{"compound": "Ca2Rh3Co2B4", "space_group": "Fmmm", "method": "DFT-PBE", "atomic volume [Å³/atom]": 12.8}
{"compound": "ScGaAl₂O₆", "space_group": "R3", "method": "DFT-PBEsol", "atomic volume [Å³/atom]": 9.5}
{"compound": "HgGe₂SnTe₅", "space_group": "P3m1", "method": "rev-vdW-DF2", "atomic volume [Å³/atom]": 28.7}
{"compound": "anti-Ruddlesden-Popper Sr₄Sb₂O", "space_group": "I4/mmm", "method": "SevenNet-l3i5+D3(BJ) (machine-learned potential)", "atomic volume [Å³/atom]": 29.8}
{"compound": "IrCuAl2", "space_group": "Cmme", "system": "+2.4% biaxial strain in the (010) plane", "method": "PET-OMAD-S (machine-learned potential)", "atomic volume [Å³/atom]": 13.7}
{"compound": "Ti₄CN₃", "space_group": "R-3m", "system": "-3% biaxial strain in the (0001) plane", "method": "CHGNet 0.3.0 (machine-learned potential)", "atomic volume [Å³/atom]": 9.5}
{"compound": "MnRuCo₂Pt₂Ni₂", "space_group": "P4/mmm", "system": "-3.6% biaxial strain in the (001) plane", "method": "SevenNet-0 (machine-learned potential)", "atomic volume [Å³/atom]": 12.5}
{"compound": "Cs₂HfMgBr₆", "space_group": "P-3m1", "method": "PET-OMat-S (machine-learned potential)", "atomic volume [Å³/atom]": 35.1}
{"compound": "CaPb", "space_group": "P4/mmm", "method": "DFT-PBEsol", "atomic volume [Å³/atom]": 28.7}
{"compound": "Bi₅Sb₃", "space_group": "R3m", "method": "PW91", "atomic volume [Å³/atom]": 35.2}
{"compound": "open-framework elemental silicon (Si24)", "method": "DFT (LDA)", "atomic volume [Å³/atom]": 21.2, "lab value": "Si (Fd-3m): volume = 20.02 Å³/atom (diffraction)"}
{"compound": "CsNi4F13", "space_group": "I-4", "method": "PBE+U", "atomic volume [Å³/atom]": 16.8}
{"compound": "LaFe₃Si₂", "space_group": "P6/mmm", "method": "rSCAN", "atomic volume [Å³/atom]": 15.4}
{"compound": "BaSb₂", "space_group": "P2₁/m", "system": "+1.5% biaxial strain in the (001) plane", "method": "DFT-PBEsol", "atomic volume [Å³/atom]": 34.0}
{"compound": "Hg2Zn2S3Te", "space_group": "P3m1", "method": "Stillinger-Weber (force field)", "atomic volume [Å³/atom]": 24.2}
{"compound": "NbTi3O8", "space_group": "C222", "method": "DFT-PBEsol", "atomic volume [Å³/atom]": 11.8}
{"compound": "Pt₄SiHf₃", "space_group": "Pm", "method": "PET-MAD-S 1.6 (machine-learned potential)", "atomic volume [Å³/atom]": 17.7}
{"compound": "B2 TiPd", "method": "MEAM (force field)", "atomic volume [Å³/atom]": 15.6, "lab value": "volume = 16.08 Å³/atom (diffraction)"}
{"compound": "Ba₂ZrTiO₆", "space_group": "Fm-3m", "method": "DFT (LDA)", "atomic volume [Å³/atom]": 13.2}
{"compound": "ordered Ge₀.₂₅Si₀.₇₅O₂", "space_group": "C2/m", "method": "DFT (LDA)", "atomic volume [Å³/atom]": 8.1}
{"compound": "GaAl4P4As", "space_group": "R3m", "system": "at 6 GPa", "method": "DFT-PBEsol", "atomic volume [Å³/atom]": 19.6}
{"compound": "AgZnF3", "space_group": "Pnma", "method": "SevenNet-0 (machine-learned potential)", "atomic volume [Å³/atom]": 13.3, "lab value": "AgZnF3 (Pm-3m): volume = 11.77 Å³/atom (diffraction)"}
{"compound": "Cs₃PBr₆", "space_group": "Fm-3m", "method": "vdW-DF-cx", "atomic volume [Å³/atom]": 38.7}
{"compound": "GeTiO₄", "space_group": "P-4m2", "method": "DFT-PBEsol", "atomic volume [Å³/atom]": 9.7}